Within PET-OMat-S (machine-learned potential), Al2NbCs3Ge3 (P-62m, No. 189) is found to have a single-crystal elastic constant C44 of 9.12 GPa.
ZrSiS (P4/nmm, No. 129) was studied in PET-OMat-S (machine-learned potential), where its single-crystal elastic constant C44 equals 87.94 GPa, its isotropic Poisson ratio (VRH) equals 0.214, its v_L (polycrystal) equals 7.179 km s⁻¹, its v_t (polycrystal) equals 4.331 km s⁻¹ and its Debye temperature from elastic constants equals 553.1 K.
Within DFT-LDA, PbSn2Si5 (P-42m, No. 111) (remark: doubtful: differences from other cells or methods may come from unequal k-meshes, smearings or other settings) is found to have a single-crystal elastic constant C44 of 55.49 GPa.
Within PET-OMat-S (machine-learned potential), NiMn2Fe (P4/mmm, No. 123) (remark: not the ground state) is found to have a single-crystal elastic constant C44 of 172.4 GPa, an isotropic Poisson ratio (VRH) of 0.010, a v_L (polycrystal) of 5.240 km s⁻¹, a v_t (polycrystal) of 3.687 km s⁻¹ and a Debye temperature from elastic constants of 538.0 K.
ZnLi (Fd-3m, No. 227) was studied in DFT (PBE), where its single-crystal elastic constant C44 equals 46.47 GPa, its isotropic Poisson ratio (VRH) equals 0.247, its v_L (polycrystal) equals 4.377 km s⁻¹, its v_t (polycrystal) equals 2.538 km s⁻¹ and its Debye temperature from elastic constants equals 342.7 K.
Within Stillinger-Weber (force field), Cd3HgSTe3 (P3m1) is found to have a single-crystal elastic constant C44 of 19.20 GPa.
Within SevenNet-l3i5 (machine-learned potential), Ni3Pd3GeSi2 (P-6, No. 174) is found to have a single-crystal elastic constant C44 of 57.97 GPa, an isotropic Poisson ratio (VRH) of 0.388, a v_L (polycrystal) of 5.175 km s⁻¹, a v_t (polycrystal) of 2.217 km s⁻¹ and a Debye temperature from elastic constants of 316.4 K.
Within PET-OMat-S (machine-learned potential), stishovite (SiO2) (at 5 GPa) is found to have a single-crystal elastic constant C44 of 238.2 GPa. In experiments on SiO2 (P42/mnm) at ambient pressure, the C44 is 258 GPa (single crystal, Brillouin scattering).